First-principles data

HSEsol gives lanthanum scandate (space group P3m1, no. 156) a theoretical smallest direct gap of 5.200 eV. In experiments on LaScO3 (Pnma), the band gap is 6.0 eV (onset of optical conductivity).
PBE+D3(BJ) predicts that WMoSe4 (space group Pmma, no. 51) has a volume of 19.8 Å³ per atom.
HSEsol gives SrMgHfTiO6 (space group F-43m, no. 216) (pressurized to 8 GPa) a theoretical smallest direct gap of 3.148 eV.
PBEsol predicts that HfZrMo2O8 (space group Pmmm, no. 47) has a density of 7.948 g/cm³, a mean distance to the nearest neighbour of 2.144 Å, a lattice constant a of 3.521 Å, a lattice constant b of 4.967 Å, a lattice constant c of 7.043 Å and a mean distance from the Mo site to its 4 nearest neighbours of 2.139 Å.
PET-MAD-S 1.6 (machine-learned potential) predicts that WZ indium phosphide has a volume of 25.7 Å³ per atom. Measurements on InP (F-43m) find a volume of 25.41 Å³/atom (diffraction).
MS2 predicts that GaAl2 (space group I4/mmm) has a density of states within about 0.2 eV of the Fermi level of 0.395 states/eV per atom.
r²SCAN gives niobium gallium carbide MAX phase (space group P63/mmc, no. 194) an elastic constant C33 of 293.5 GPa and an elastic constant C44 of 143.2 GPa.
r²SCAN gives Ni6TaGeSi (space group P-6, no. 174) (lattice fixed to that of Pt6TaGeSi) a theoretical band gap of 0.00 eV.